Simulation summary

- Sc8La8SbAsSe20Br2 (P1, triclinic), V_Sc^×, Sc-rich: DFT-r2SCAN defect formation enthalpy ΔHf 3.8 eV
- Sc9Bi5O5 (P-1): r2SCAN+rVV10 bulk modulus 88 GPa
- Hf3AlLaSr5Ge2O18 (Cm, monoclinic): DFT-r2SCAN high-frequency dielectric constant 4.07, lowest optical phonon frequency at Γ 43 cm-1, highest phonon frequency at Γ with the non-analytical term correction 825 cm-1
- Mo4CdSnB4 (I-42m): DFT-r2SCAN net spin moment 0.0 μB per atom
- CoCr5Si2 (P-4m2, tetragonal): DFT-r2SCAN cell volume per atom 11 Å³ per atom
- ordered In0.25Al0.75Sb (Pmc21, orthorhombic): DFT-HSE06 calculated energy band gap 1.3 eV
- dipotassium dimolybdate (C2/m, monoclinic): DFT-r2SCAN shear modulus G 8 GPa, Young modulus 22 GPa
- PtTb6I10 (P-1, triclinic): r2SCAN+rVV10 (remark: 4f levels left out) calculated energy band gap 0.7 eV
- ZnAlSe2 (P-3m1), neutral Zn vacancy, Zn-rich: r2SCAN+rVV10 defect formation enthalpy ΔHf 0.8 eV
- Sn2CdBeP4 (I-4, tetragonal): DFT-r2SCAN net spin moment 0.0 μB per atom
- FeMnAs (P-62m, hexagonal): DFT-r2SCAN cell volume per atom 14 Å³ per atom; vs experimental value: volume = 13.38 Å³/atom (diffraction)
- HfBaN2 (P4/nmm, tetragonal): DFT-r2SCAN cell volume per atom 18 Å³ per atom
- zinc disulfide (Pa-3, cubic): DFT-HSE06 calculated energy band gap 2.5 eV; vs experimental value: band gap = 2.7 eV
- L12 Ti3Al (Pm-3m): DFT-r2SCAN cell volume per atom 17 Å³ per atom; vs experimental value: Ti3Al (P63/mmc): volume = 16.72 Å³/atom (300 K, diffraction)
- SnMg2SiP4 (P1, triclinic): r2SCAN+rVV10 theoretical density 2.91 g cm⁻³, energy above the lowest-energy combination of other phases 3 meV per atom, cohesive energy of the solid 3.72 eV per atom
- TlYS2 (R-3m), (0001) surface, another cut: r2SCAN+rVV10 (remark: may be polar) surface energy σ 0.9 J/m²
- HfOSe (P213, cubic): DFT-r2SCAN formation energy -2.6 eV per atom
- Mo7Al5N14 (Cmcm, orthorhombic): DFT-PBEsol shear modulus G 202 GPa, Young modulus 490 GPa
- GaBa3Se5 (C2/m, monoclinic): HISS calculated HISS band gap 1.65 eV, calculated difference between the lowest direct and fundamental band gaps (E_dir − Eg) in HISS 0.17 eV
- V6TcRu (I4/mmm): DFT-r2SCAN net spin moment 0.0 μB per atom
- KSn6Ge24MoTe32 (R3m, rhombohedral): DFT-HSE06 calculated energy band gap 0.3 eV
- LaRbCs2F6 (P21/c, monoclinic): DFT-r2SCAN formation energy -3.5 eV per atom
- Zr2Ni2Cu5 (C2/m): DFT-r2SCAN net spin moment 0.0 μB per atom
- W8Cr7Sr16SbO48 (P1, triclinic): r2SCAN+U net spin moment 0.2 μB per atom
- Ga5Zn22Ni28Na (C2/m, monoclinic): DFT-r2SCAN cell volume per atom 12 Å³ per atom
- chromium diarsenide (C2/m, monoclinic), no spin: DFT-r2SCAN bulk modulus 138 GPa
- CrVO4-type GaPO4 (Cmcm): DFT-HSE06 cell volume per atom 10 Å³ per atom; vs experimental value: GaPO4 (P3121): volume = 12.60 Å³/atom (173 K, diffraction)
- Ga8Ac16AsN23 (P2, monoclinic), (1 0 1) face: r2SCAN+rVV10 ionisation energy I at the semilocal level 3.10 eV, semi-local DFT electron affinity (EA) 1.58 eV
- Cd2Zn2PSe2Br (P1), Li on Zn's site: the study of a defect (r2SCAN+rVV10, against HSE06's band edges, with one trapped carrier's self-interaction removed) dopant formation energy ΔEf at EF = E_VBM + Eg/2 1.42 eV
- Ba5Bi3O (I4/mcm): DFT-HSE06 calculated energy band gap 0.4 eV
- Pt6La4O19 (Pn-3, cubic), (1 1 0) face: DFT-r2SCAN surface energy σ 1.3 J/m²
- NdCu3Ni4O12 (Immm): DFT-r2SCAN (remark: 4f moments left out) largest atom-resolved magnetic moment 0.71 μB, μ0M 0.12 T, magnitude of the spin polarisation P at the Fermi energy 100 %, E(lowest non-FM order) − E(FM) -15 meV per magnetic atom